According to GGA-PBEsol, Al5Ni2Ru3 in #123 (remark: without LO-TO splitting) has a highest zone-center phonon of 373 cm⁻¹. At the PET-OMat-S (machine-learned potential) level, LiO in P42/mnm (-0.8% uniaxial strain along [100]) (remark: without LO-TO splitting) shows a highest zone-center phonon of 841 cm⁻¹. Experimentally, unstrained LiO (P63/mmc) has a highest zone-centre phonon of 790 cm⁻¹ (powder, Raman). At the HSEsol level, PbTa2 in #139 (remark: without LO-TO splitting) shows a highest zone-center phonon of 169 cm⁻¹. According to HSE, AgMgAs in #129 (remark: without LO-TO splitting) has a highest zone-center phonon of 243 cm⁻¹. At the GGA-PBEsol level, AgNi7 in #225 (remark: without LO-TO splitting) shows a highest zone-center phonon of 324 cm⁻¹. According to GGA-PBEsol, Zn2LaBaGe2 in #164 (remark: without LO-TO splitting) has a highest zone-center phonon of 226 cm⁻¹. At the HSE level, V5Al in Cmmm (on the lattice of Nb5Al) (remark: without LO-TO splitting) shows a highest zone-center phonon of 294 cm⁻¹. At the r²SCAN level, Co3PdSi4 in #146 (remark: without LO-TO splitting) shows a highest zone-center phonon of 413 cm⁻¹.